Crystal  Symmetry  Case  Functional  Result  experiment
AlGa2As3  I-4m2  -  PBEsol  density 4.705 g/cm³; mean distance to the nearest neighbour 2.461 Å  -
AlGaS2Te  Imm2  -  PBEsol  formation energy -0.71 eV/atom  -
A-type Lu2O3  P-3m1  +1.6% uniaxial strain along [0001]  LAK  calculated band gap 4.85 eV  unstrained Lu2O3 (Ia-3): band gap 5.5 eV (optical edge)
In8Te2Se3S3  P3m1  -  r²SCAN+rVV10  formation energy -0.61 eV/atom  -